DFT results

With HSE06@PBE, we obtain for the (11-20) surface of HgZnS2 in P3m1 (7.9 Å film) a theoretical minimum direct energy gap of 2.512 eV.
With PBE+rVV10L, we obtain for a sheet of Zn2PBr in R3m (2 layers) (remark: doubtful: the gap is so narrow that the bands may be crossed or inverted) a theoretical minimum direct energy gap of 0.089 eV.
With DFT-r2SCAN, we obtain for the (100) surface of silicon carbide in Pmma, #51 (thickness t = 9.0 Å) a theoretical minimum direct energy gap of 0.338 eV. In the lab, bulk SiC (3C, F-43m) shows a smallest direct gap of 6.0 eV (298 K).
With PBE+D3(BJ), we obtain for a free-standing 2D crystal of 1T-SnSSe (2-layer) a theoretical minimum direct energy gap of 1.196 eV.
With DFT-PBEsol, we obtain for the (100) surface of LaYV2O8 in I-4m2 (7.3 Å film) a theoretical minimum direct energy gap of 3.325 eV.
With DFT-PBEsol, we obtain for copper titanium sulfide (Cu₄TiS₄) in I-42m, #121 a theoretical minimum direct energy gap of 1.728 eV.
With BLYP, we obtain for the (100) surface of gallium niobate in I-4m2, #119 (thickness t = 3.8 Å) a theoretical minimum direct energy gap of 4.037 eV.
Calculations on the (010) surface of Ge2NPO in Cc (12.4 Å film) with HSE06@PBE yield a theoretical minimum direct energy gap of 2.256 eV.
With vdW-DF-cx, we obtain for the (001) surface of CsGaS₂-mC16 (thickness t = 11.0 Å) a theoretical minimum direct energy gap of 2.562 eV.
Calculations on the (110) surface of chalcopyrite copper indium sulfide (thickness t = 3.9 Å) with DFT-PBE yield a theoretical minimum direct energy gap of 1.379 eV. In experiments on bulk CuInS2 (chalcopyrite, I-42d), the band gap is 1.55 eV (direct).
With DFT-PBEsol, we obtain for the (010) surface of SnGe3Te4 in Cm (10.6 Å film) a theoretical minimum direct energy gap of 0.537 eV.
With PBE0@PBE, we obtain for the (100) surface of zirconia in P4₂/nmc, #137 (thickness t = 3.6 Å) a theoretical minimum direct energy gap of 6.232 eV. Experimentally, ZrO2 (tetragonal, P42/nmc) has a smallest direct gap of 5.87 eV (film, nanostructure, 5 nm layers in Al2O3 nanolaminate, Al2O3 absorption subtracted, optical transmission and reflection).
With DFT-PBEsol, we obtain for the (11-20) surface of ordered Rb₀.₅K₀.₅Cl in R-3m, #166 (thickness t = 9.0 Å) a theoretical minimum direct energy gap of 4.378 eV.
With HSE06@PBE, we obtain for Bi1 Sb3 Se2 Te4 in Cm, #8 (remark: doubtful: the gap is so narrow that the bands may be crossed or inverted) a theoretical minimum direct energy gap of 0.074 eV.
With r2SCAN0+D4, we obtain for the (11-20) surface of indium gallium aluminum antimonide (InGa₂Al₂Sb₅) in R3m, #160 (thickness t = 8.8 Å) a theoretical minimum direct energy gap of 2.447 eV.
Calculations on the (11-20) surface of CdZnSSe in R3m (6.0 Å film) with DFT-PBE yield a theoretical minimum direct energy gap of 2.071 eV. When Cd0.5Zn0.5S0.5Se0.5 (wurtzite, P63mc) is measured, the band gap is 2.45 eV (film, 300 K, optical transmission).
With HSE06@PBE, we obtain for the (110) surface of pyrite-type zinc diselenide (thickness t = 4.5 Å) a theoretical minimum direct energy gap of 2.154 eV.
Calculations on scandium indium nitride (Sc₅InN₆) in C2/m, #12 with optB88-vdW yield a theoretical minimum direct energy gap of 1.601 eV.
With DFT-PBEsol, we obtain for the (100) surface of ordered Ga₀.₂Al₀.₈As in I-4, #82 (thickness t = 18.0 Å) a theoretical minimum direct energy gap of 0.686 eV.
With DFT-PBE, we obtain for the (010) surface of Cd5SeTe4 in R3m (4.6 Å film) a theoretical minimum direct energy gap of 1.917 eV. In the lab, bulk Cd5SeTe4 (alloy, F-43m) shows a band gap of 1.43 eV (photoluminescence).
Calculations on the (11-20) surface of ordered Mg₀.₅Zn₀.₅O in R3m, #160 (thickness t = 6.5 Å) with HSE06@PBE yield a theoretical minimum direct energy gap of 3.792 eV. Experiment gives Mg0.5Zn0.5O (alloy, P63mc) a band gap of 4.5 eV (film).
With rev-vdW-DF2, we obtain for alpha-germanium monosulfide a theoretical minimum direct energy gap of 1.151 eV. As measured, GeS (Pnma) has a smallest direct gap of 1.7 eV (single crystal, 20 K, photoreflectance).
Calculations on the (100) surface of ordered Mg₀.₅Zn₀.₅F₂ in Cmmm, #65 (thickness t = 6.5 Å) with HSE06@PBE yield a theoretical minimum direct energy gap of 7.222 eV.
With DFT-r2SCAN, we obtain for the (001) surface of AlPO4 in P21 (9.0 Å film) a theoretical minimum direct energy gap of 4.384 eV.